Hf2TiMoN2 [No. 38] was studied in AM05, where its energy of formation equals -1.25 eV/atom.

Sn3Se4Te2 [No. 156] was studied in r2SCAN+D3(BJ), where its theoretical band gap equals 0.00 eV.

Ti3Co2Si3 [No. 63] was studied in r²SCAN, where its theoretical band gap equals 0.00 eV.

Within r2SCAN+D3(BJ), Ga7AlS8 [No. 156] (-1% biaxial strain in the (0001) plane) is found to have a volume of 21.2 Å³/atom.

FePt3Ni4 [No. 71] was studied in PET-OMat-S (machine-learned potential), where its volume equals 12.7 Å³/atom.

LaPtGaSi [No. 63] was studied in r²SCAN, where its bulk modulus equals 109 GPa.

Within PBEsol, UAu2 [No. 65] (+3% biaxial strain in the (001) plane) is found to have a lattice constant a of 4.951 Å, a lattice constant b of 8.558 Å, a lattice constant c of 2.859 Å, a density of 17.32 g/cm³, a mean distance to the nearest neighbour of 2.854 Å and a shortest distance from Au to its first shell of neighbours of 2.852 Å.

InGa3BSb5 [No. 160] was studied in SCAN (remark: doubtful: it includes the strain energy of another functional's geometry), where its energy of formation equals 0.07 eV/atom.

Within HSE03+SOC, Y2Ag2MgGa2 [P-1] (P-1 order) (remark: doubtful: it includes the strain energy of another functional's geometry) is found to have an energy relative to the C2/m order of 33.30 meV/atom.

Mn3B4 [No. 71] was studied in MACE-MPA-0 (machine-learned potential), where its volume equals 7.5 Å³/atom. Measurements on it find a volume of 8.24 Å³/atom (diffraction).

Within r²SCAN, CsCl-type RhIn [Pm-3m] (+1% uniaxial strain along [111]) is found to have a volume of 16.6 Å³/atom. Experimentally, unstrained RhIn (Pm-3m) has a volume of 16.32 Å³/atom (diffraction).

Within r²SCAN, V6MoFe [P4/mmm] (+0.8% biaxial strain in the (001) plane) is found to have a volume of 13.2 Å³/atom.

Within PBEsol, Mg3Pb3Se5Te [No. 156] is found to have a hole mass (harmonic mean over directions) of 0.855 m_e.

Ag4Bi [C2/m] was studied in r²SCAN, where its density equals 10.70 g/cm³, its mean distance to the nearest neighbour equals 2.932 Å, its lattice constant a equals 9.608 Å, its lattice constant b equals 4.229 Å, its lattice constant c equals 6.835 Å and its β of the conventional cell equals 134.3 °.

Cu4Zn2SnGeSe8 [No. 5] (at 0.5 GPa) was studied in HSE06, where its theoretical smallest direct gap equals 1.032 eV.

K2Au2TiSe4 [No. 21] was studied in TASK, where its hole mass (harmonic mean over directions) equals 0.574 m_e and its median energy of the optical transitions equals 5.186 eV.